{"compound": "cubic TiSnSr2O6", "space_group": "Fm-3m, No. 225", "system": "at 5 gigapascals", "method": "GLLB-SC", "harmonic average of the effective mass of holes over crystal directions [mₑ]": 1.399}
{"compound": "trigonal SbTe", "space_group": "P-3m1, No. 164", "method": "PW91", "theoretical electronic band gap [eV]": 0.00}
{"compound": "cubic In4FeMnO8", "space_group": "F-43m, No. 216", "system": "-1% (001) biaxial strain", "method": "DFT-PBEsol", "remark": "not the ground state", "density ρ [g/cm^3]": 6.434, "mean distance to the closest neighbouring atom [Å]": 2.073, "min. Fe–1NN distance [Å]": 2.014, "d_max from Fe to its first coordination shell [Å]": 2.014, "out-of-plane strain normal to (001) [%]": 1.197}
{"compound": "monoclinic PtHfSe2Te2", "space_group": "Pm, No. 6", "system": "-1.5% (100) biaxial strain", "method": "PBE+D3(BJ)", "d_max from Pt to its first coordination shell [Å]": 2.775, "out-of-plane strain normal to (100) [%]": 1.810}
{"compound": "tetragonal SbTe4", "space_group": "P4/mcc, No. 124", "system": "lattice fixed to that of NbTe4", "method": "DFT-PBEsol", "mean distance to the closest neighbouring atom [Å]": 2.908, "mean distance d_avg of the 8 nearest atoms from the Sb site [Å]": 3.182}
{"compound": "tetragonal ScSi2TaO8", "space_group": "I-4m2, No. 119", "method": "DFT-PBE", "remark": "without LO-TO splitting", "highest Γ-point phonon frequency [1/cm]": 1005}
{"compound": "SnGe2Pb2", "space_group": "R3m", "method": "PET-OMAD-S (machine-learned potential)", "ΔHf [eV per atom]": 0.22}
{"compound": "B20 CoSi", "space_group": "P213, No. 198", "method": "DFT-PBE", "lowest zone-center optical phonon frequency (negative if imaginary) [1/cm]": 188.2}
{"compound": "trigonal ordered Hg0.5Zn0.5O", "space_group": "P3m1, No. 156", "method": "PBE0", "remark": "doubtful: the run may have ended in a false, metastable or unconverged electronic or spin state", "theoretical electronic band gap [eV]": 0.49}
{"compound": "trigonal ordered HgS0.5Te0.5", "space_group": "P3m1, No. 156", "system": "+0.5% (0001) biaxial strain", "method": "WC", "strain energy per atom [meV per atom]": 0.238, "average in-plane stress (σxx + σyy)/2 (tensile > 0) [GPa]": 0.373}
{"compound": "Ag2Ta8O21", "space_group": "C2/m", "method": "SevenNet-l3i5 (machine-learned potential)", "bulk modulus B0 [GPa]": 227}
{"compound": "GaAlP2", "space_group": "R3m", "method": "SCAN", "remark": "doubtful: it includes the strain energy of another functional's geometry", "ΔHf [eV per atom]": -0.61}
{"compound": "ScBiTe3", "system": "ultrathin sheet", "method": "DFT-PBE", "mean distance to the closest neighbouring atom [Å]": 2.982, "out-of-plane distance between the outermost atoms [Å]": 7.209, "cell parameter a [Å]": 4.298, "mean distance d_avg of the 6 nearest atoms from the Sc site [Å]": 2.980}
{"compound": "rhombohedral Sr2NBr", "space_group": "R-3m, No. 166", "method": "DFT-r2SCAN", "mean atomic volume [Å^3/atom]": 24.6, "experimental value": "volume = 24.37 Å³/atom (diffraction)"}
{"compound": "monoclinic B4P2AsSb", "space_group": "Cm, No. 8", "method": "DFT-r2SCAN", "mean atomic volume [Å^3/atom]": 13.7}
{"compound": "monoclinic NbZrMoHfO8", "space_group": "P2, No. 3", "method": "DFT-r2SCAN", "remark": "doubtful: it includes the strain energy of another functional's geometry", "ΔHf [eV per atom]": -3.08}